crystal, space group, system, functional, cell volume per atom [A^3/atom], measured
Cu2InScO4, "P-3m1, no. 164", -, MACE-MPA-0 (machine-learned potential), 13.7, -
InGaSb2, "P3m1, no. 156", -, PET-OMat-S (machine-learned potential), 33.4, -
InPS4, "I-4, no. 82", uniaxial strain ε = +3% along [100], GGA-PBE, 26.5, unstrained InPS4 (I-4): volume 23.87 Å³/atom (diffraction)
Co2Ru2GeSi3, "Pm, no. 6", -, GGA-PBEsol, 12.7, -
low cristobalite (silica), -, -, PET-OMAD-S+D3(BJ) (machine-learned potential), 13.5, "volume 14.27 Å³/atom (296 K, diffraction)"
Li4ZrCO6, "C2, no. 5", at p = 16 GPa, PET-OMat-S (machine-learned potential), 9.2, -
Al3P2As, P3m1, -1.5% uniaxial strain along [0001], LDA, 20.6, -
Ga6AlN3As4, "R3m, no. 160", -, PET-OMat-S (machine-learned potential), 18.2, -
SnPbGe2, "Pmm2, no. 25", -, GGA-PBEsol, 23.9, -
FeNi2ZnAl2, "Pm, no. 6", uniaxial strain ε = -1% along [001], PET-OMat-S (machine-learned potential), 11.9, -
L10 FePd, P4/mmm, spins alternating (100) planes, GGA-PBEsol, 13.2, -
Ti2SiGe, "Pmmm, no. 47", +0.75% isotropic strain within the (001) plane, GGA-PBEsol, 15.0, -
MoReS2Se2, "P-6m2, no. 187", -, r2SCAN+D3(BJ), 18.7, -
wurtzite boron arsenide, -, -2.4% isotropic strain within the (0001) plane, GGA-PBE, 13.4, unstrained BAs (F-43m): volume 13.63 Å³/atom (diffraction)
Ta2VTiSi4, "Pmm2, no. 25", -, r²SCAN, 14.9, -
AuCu2, "Fm-3m, no. 225", -, GGA-PBEsol, 16.3, -
NiAl5, C2/m, -1.5% uniaxial strain along [100], GGA-PBE, 14.9, -
Ga5P3As2, "R3m, no. 160", -1.5% isotropic strain within the (0001) plane, GGA-PBE, 21.4, -
GeSi3C4, Pmm2, at 4 GPa, r2SCAN+rVV10, 10.9, -
WMoO6, "P21/m, no. 11", uniaxial strain ε = -3% along [001], MACE-MPA-0 (machine-learned potential), 14.4, -
Co2GeSi, "Pmn21, no. 31", -, GGA-PBEsol, 12.0, -
TiReSe4, "P21/m, no. 11", -, PBE+D3(BJ), 20.3, -
Ge2Si3O10, C2, +0.5% biaxial strain in the (001) plane, MACE-MPA-0 (machine-learned potential), 22.4, -
TaNbCN, "R-3m, no. 166", "R-3m site ordering, fraction of unlike pairs = 12%", GGA-PBEsol, 10.8, -